First-principles data

Compound; Symmetry; Case; Method; Remark; Result; observed
strontium titanate (SrTiO₃); R3̄c; -; AM05; -; atomic volume 11.9 Å^3/atom; SrTiO3 (Pm-3m): volume = 11.91 Å³/atom (diffraction)
Cu₄O₃S; I4̄2m; -; r²SCAN; -; atomic volume 12.3 Å^3/atom; -
AlLiMoOs; F4̄3m; (001) plane strained biaxially by +1.2%; MS0; -; computed band gap 0.00 eV; -
Ga2NAs; R3m; at 6 GPa; r²SCAN; -; atomic volume 15.9 Å^3/atom; -
Cr2Ni3Pt3; Fmmm; -; v2-sregTM; -; "mean density of states in a window of roughly ±0.4 eV centred on E_F 1.111 states/eV per atom; spin polarisation in the vicinity of the Fermi level 66.81 %; maximum atom-resolved spin moment 2.753 Bohr magnetons"; -
HfZr2Ga3Al6; Fmmm; -; HISS; -; computed band gap 0.00 eV; -
Cl₂HgSb₂Te₂; C2/m; -; PET-OMat-S (machine-learned potential); -; atomic volume 33.6 Å^3/atom; -
AlC₂Nb₂W; P6₃mc; -; rev-vdW-DF2; -; atomic volume 13.0 Å^3/atom; -
MgS₂Se₂Te₂Zn₅; C2; -; PBEsol; -; "longitudinal acoustic velocity (polycrystalline average) 4.381 km/s; polycrystalline transverse sound velocity 2.281 km/s; Debye temperature from elastic constants 265.0 K"; -
SiWO5; C2/c; -; r²SCAN; -; atomic volume 12.6 Å^3/atom; -
BrCaNSr; R3̄m; -; SCAN+rVV10; -; ΔH_f -1.68 eV/atom; -
GePbPt₂Zr₂; R3m; -; r²SCAN; -; electron effective mass m* 0.93 m_0; -
TaNi2Si2; I4/mmm; -; PET-OMAD-S (machine-learned potential); -; "G_H 66.42 GPa; VRH Young's modulus 179.7 GPa; C11 248.5 GPa; C12 181.2 GPa; C13 171.1 GPa; C33 295.0 GPa"; -
In2GaAl3Sb6; P3m1; -; r²SCAN; without LO-TO splitting; highest Γ-point phonon frequency 324 cm^-1; -
CaPbSn₂Te₄; P2/m; -; PBEsol; -; Debye temperature from elastic constants 207.2 K; -
AsAu₂S₄Sb; P1; under biaxial strain of -3% in the (010) plane, other dimensions fixed; r²SCAN; -; "lowest optical phonon frequency at Γ (imaginary shown as negative) 36.83 cm^-1; average high-frequency dielectric constant 8.665; direction-averaged n(0) 2.944"; -
Pt₂RhSc; P4/mmm; uniaxially strained by -2% along [100]; revTPSS; -; "mean density of states in a window of roughly ±0.2 eV centred on E_F 0.789 states/eV per atom; average electron speed at the Fermi level 4.446 10⁵ m/s; energy difference ΔE with respect to the unstrained lattice 4.361 meV/atom; uniaxial tensile stress (negative in compression) -4.304 GPa"; -
Hg₄Se₂Te₃Zn; Imm2; +1.5% shear, axes [001] and [010]; r²SCAN; -; "energy difference ΔE with respect to the unstrained lattice 0.464 meV/atom; shear stress τ 0.314 GPa"; -
CaPbSeO6; P312; -; GW (G₀W₀@PBE); -; computed smallest direct gap 3.243 eV; -
Ga₂LaLuZr; I4̄m2; -; HSE06; -; ΔH_f -0.45 eV/atom; -
Cd₅MgSr; I4̄m2; -; PET-MAD-S 1.6 (machine-learned potential); -; "C44 20.18 GPa; Voigt-Reuss-Hill Poisson ratio ν_VRH 0.306; longitudinal acoustic velocity (polycrystalline average) 3.279 km/s; polycrystalline transverse sound velocity 1.734 km/s; Debye temperature from elastic constants 201.3 K"; -
MgS₂Zn; R3̄m; -; SevenNet-0 (machine-learned potential); -; atomic volume 23.8 Å^3/atom; -
NiRh₅; P4/mmm; uniaxially strained by -2% along [001]; AM05; -; "mean density of states in a window of roughly ±0.2 eV centred on E_F 1.403 states/eV per atom; energy difference ΔE with respect to the unstrained lattice 4.257 meV/atom; uniaxial tensile stress (negative in compression) -5.356 GPa"; -
Au₃V; P4/mmm; -; LDA; "not the ground state; doubtful"; ΔH_f -0.03 eV/atom; -